First-principles data

According to HSE, GaTaO4 [Pnc2, no. 30] has a calculated direct band gap of 5.27 eV and a calculated band-gap energy (incl. SOC) of 5.08 eV. In the lab, GaTaO4 (P2/c) shows a band gap of 4.61 eV (powder, diffuse reflectance).
According to HSE, RbYO2 [R-3m] has a calculated direct band gap of 5.34 eV.
According to HSE, Ba5Ti2N6 [P-1, no. 2] has a calculated direct band gap of 2.49 eV and a calculated band-gap energy (incl. SOC) of 2.42 eV.
At the HSE level, MgAl2Se2S2 [R-3m, no. 166] shows a calculated direct band gap of 3.32 eV and a calculated band-gap energy (incl. SOC) of 3.26 eV.